First-principles data

* cubic zirconia, at 6 GPa: GGA-PBE electron effective mass 0.80 electron masses
* HgZn₄Se₄Te (#44): PBE+D3 electron effective mass 0.05 electron masses
* AuBiO2 (P3m1): GGA-PBEsol (remark: doubtful) electron effective mass 0.64 electron masses
* defect chalcopyrite cadmium gallium selenide (#82), +2% biaxial strain in the (110) plane, other dimensions held: GLLB-SC electron effective mass 0.17 electron masses; vs expt.: unstrained CdGa2Se4 (I-4): electron mass = 0.14 m_e (single crystal, 13 K, analysis of measured exciton spectra)